{"compound": "Cu3TeS3Cl", "space_group": "R3m", "system": "-0.5% biaxial strain in the (11-20) plane", "method": "GGA-PBE", "remark": "without LO-TO splitting", "top optical phonon [cm-1]": 333, "lab value": "unstrained Cu3TeS3Cl (R3m): highest zone-centre phonon 359 cm⁻¹ (powder, Raman)"}